Compound	Space group	System	Functional	Remark	Result	observed
BeCd2HgSe4	Pmm2	-	MACE-MPA-0+D3(BJ) (machine-learned potential)	-	bulk modulus 53 GPa	-
Ni2Ge	Pnma	-3% biaxial strain in the (100) plane, other dimensions held	PET-OMat-S (machine-learned potential)	-	energy relative to the unstrained structure 30.70 meV/atom; average in-plane stress (σ_xx + σ_yy)/2 (tensile > 0) -14.97 GPa	-
germanium(II) sulfide	-	ultrathin sheet, uniaxial Δa/a_0 = +1.5% at fixed transverse dimensions, with a the shortest lattice vector	revPBE+SOC	-	theoretical electronic band gap 1.85 eV	-
NaTlIn2C2	P-6m2	-	PET-MAD-S 1.6 (machine-learned potential)	-	bulk modulus 46 GPa	-
potassium germanium triiodide	Pm-3m	-	PET-MAD-S 1.6 (machine-learned potential)	without LO-TO splitting	top zone-centre optical mode 60 cm-1	-
ZnB12C2	R-3m	-	PBEsol	-	mass per unit volume 3.160 g/cm³; average nearest-neighbor distance 1.667 angstrom; lattice parameter along the a axis 5.603 angstrom; c lattice constant 12.70 angstrom; mean distance between the zinc site and the 2 closest atoms 1.861 angstrom	-
LiScO2	P-6m2	-	rigid-ion Morse (force field)	-	average volume per atom 11.5 Å^3/atom	-
GaPO4	C2221	+0.8% uniaxial strain along [010]	PBEsol	-	largest P–ligand distance in the first coordination shell 1.543 angstrom; strain averaged over the two transverse directions -0.161 %	-
Mo3TlTe3	P63/m	-1.6% uniaxial strain along [0001]	PBEsol	-	energy relative to the unstrained structure 3.789 meV/atom; uniaxial stress (+ tensile, − compressive) -2.978 GPa	-
AuBiO2	P4mm	-	r²SCAN	-	average volume per atom 15.7 Å^3/atom	-
GaInB2As4	P4/mmm	-	PET-OMAD-S (machine-learned potential)	without LO-TO splitting	top zone-centre optical mode 283 cm-1	-
B20 MnSi	P213	+2% biaxial strain in the (111) plane	PET-OMat-S (machine-learned potential)	-	average volume per atom 11.9 Å^3/atom	unstrained MnSi (P213): volume 11.82 Å³/atom (diffraction)